Computed values

GeSb$_{4}$Se$_{7}$ (space group P-3m1) / HISS / computed band gap: 0.49 eV
YIn$_{2}$GaN$_{4}$ (space group Pmm2) / GGA-PBEsol (remark: doubtful) / hole effective mass m$_{h}$* harmonically averaged over directions: 1.334 mₑ
Ca2CdIBr5 (space group Cm), +2.4% uniaxial strain along [010], other dimensions held / r2SCAN+D3(BJ) / mean nearest-neighbor separation: 2.871 Å / minimum distance from Cd to its nearest neighbors: 2.826 Å / maximum first-shell Cd–neighbour separation r$_{max}$: 2.973 Å
PtAu$_{2}$In (space group P4/mmm) / MACE-MPA-0 (machine-learned potential) / ΔH$_{f}$: -0.20 eV/atom
FrLi$_{3}$S$_{2}$ (space group P-3m1), biaxially strained by -1% in the (10-10) plane / GGA-PBEsol / mean atomic volume: 31.8 A^3/atom
Ta2CdCl6 (space group C2/m), on the lattice of V2CdCl6 / rVV10 / lowest zone-centre optic mode frequency (negative when imaginary): 35.19 cm-1
ordered Si$_{0.5}$Sn$_{0.5}$ (space group Pmma), +3.6% (001) biaxial strain, out-of-plane dimension fixed / GGA-PBEsol / total energy per atom referenced to zero strain: 24.93 meV/atom / average in-plane stress (σ$_{xx}$ + σ$_{yy}$)/2 (tensile > 0): 4.080 GPa
CaPb$_{2}$F$_{6}$ (space group Immm) / HISS+SOC / computed lowest direct bandgap: 6.423 eV
tetragonal lead titanate (space group P4mm), [110] axis strained by +1.5%, remaining dimensions unchanged / DD-RSH-CAM / computed band gap: 3.61 eV
cubic boron arsenide (space group F-43m) / AFQMC / energy of cohesion: 4.629 eV/atom
barium hexafluoroiridate(IV) (space group R-3m), biaxially strained by +1.5% in the (11-20) plane / GGA-PBEsol / mean atomic volume: 14.7 A^3/atom; vs experiment: unstrained BaIrF6 (R-3): volume 14.38 Å³/atom (293 K, diffraction)
ScIrRhGa (space group F-43m) / MACE-MPA-0 (machine-learned potential) / mean atomic volume: 15.2 A^3/atom